Calculated properties

| formula | space group | case | functional | remark | result | expt. |
|---|---|---|---|---|---|---|
| ScGaWO6 | P-31c | - | DFT-PBEsol | - | hole mass (harmonic mean over directions) 1.066 m_e; shear modulus (Hill average) 87.99 GPa; Young's modulus (Hill average) 228.7 GPa; elastic constant C11 355.3 GPa; elastic constant C12 161.4 GPa | - |
| Ta2Nb2AsSb3 | Pmm2 | - | DFT-r2SCAN | - | density 10.09 g/cm³; mean distance to the nearest neighbour 2.731 Å; lattice constant a 3.617 Å; lattice constant b 3.657 Å; lattice constant c 12.29 Å; mean distance from the Sb site to its 6 nearest neighbours 2.786 Å | - |
| Na2Mg2SbAs | P4mm | 1 + 1 superlattice | DFT-PBEsol | - | volume 24.9 Å³ per atom | - |
| PtZn2Al | Pmmn | - | PET-OMAD-S (machine-learned potential) | - | volume 14.1 Å³ per atom | - |
| CdSiBi2 | I-42d | -1% uniaxial strain along [100] | PET-OMat-S (machine-learned potential) | - | energy relative to the unstrained cell 0.205 meV/atom; uniaxial stress, positive in tension -0.220 GPa | - |
| NaAgLiSb | P63mc | - | vdW-DF-cx | - | bulk modulus 36 GPa | - |
| NaZrAsO5 | C2/c | - | AM05 | doubtful | hole mass (harmonic mean over directions) 0.811 m_e | - |
| RbAuH3 | I4/mmm | - | optPBE-vdW | - | elastic constant C33 32.58 GPa; elastic constant C44 9.70 GPa; highest zone-centre vibration of the computed cell 1895 cm⁻¹; Poisson's ratio (Hill average) 0.236; longitudinal speed of sound in a polycrystal 2.269 km/s; transverse speed of sound in a polycrystal 1.333 km/s | - |
| LiGaSeS | I212121 | - | DFT (LDA) | - | highest zone-centre vibration of the computed cell 402.2 cm⁻¹; energy of mixing from LiGaS2 and LiGaSe2 in the I-42d structure 3.006 meV/atom | - |
| MnAl | Pm-3m | +0.8% biaxial strain in the (110) plane | DFT-HSE06 | without LO-TO splitting | highest zone-center phonon 284 cm⁻¹ | - |
| BaBi2S6 | P-31m | - | DFT-PBEsol | - | bulk modulus 34 GPa | - |
| MgCd3S2Se2 | R-3m | - | DFT-r2SCAN | - | formation energy -0.91 eV per atom | - |
| Al2S2BrI | Pmm2 | - | r²SCAN+D3(BJ) | - | lowest optical phonon at the zone centre (negative if imaginary) 68.76 cm⁻¹ | - |
| BaSnO3 | R-3 | - | SCAN+rVV10 | - | volume 16.0 Å³ per atom | BaSnO3 (Pm-3m): volume = 13.87 Å³/atom (diffraction) |
| YNi3Au2 | P6/mmm | - | DFT (LDA) | - | density of states within about 0.2 eV of the Fermi level 0.903 states/eV per atom | - |
| Ti2NiB2 | P4/mbm | - | DFT-r2SCAN | - | formation energy -0.78 eV per atom | - |
| Co2TaSi2 | I4/mmm | - | DFT-r2SCAN | - | phonon-limited resistivity at 300 K 12.8 μΩ cm | - |
| Mg2La2Pd | I4/mmm | +3% biaxial strain in the (001) plane | DFT-r2SCAN | doubtful | density of states within about 0.2 eV of the Fermi level 0.770 states/eV per atom | - |
| MnGe4 | Im-3m | - | DFT (LDA) | - | density of states within about 0.4 eV of the Fermi level 0.673 states/eV per atom; spin polarisation near the Fermi level 3.59 %; largest spin moment on one atom 2.306 μB | - |
| Co2AlSi | Fm-3m | - | DFT-r2SCAN | - | theoretical band gap 0.00 eV | - |
| BaAg3Si | I4mm | - | DFT-PBEsol | - | volume 22.3 Å³ per atom | - |
| Cd2SeS | Cmmm | - | DFT-PBEsol | - | highest zone-centre vibration of the computed cell 294.0 cm⁻¹; energy of mixing from CdS and CdSe in the P42/mnm structure 2.676 meV/atom | - |
| K3CuO2 | Ibam | - | DFT-PBEsol | - | electron effective mass 0.75 electron masses | - |
| CuAlSe2 | P42/m | - | mBJ | - | theoretical smallest direct gap 3.034 eV | CuAlSe2 (I-42d): band gap = 2.7 eV |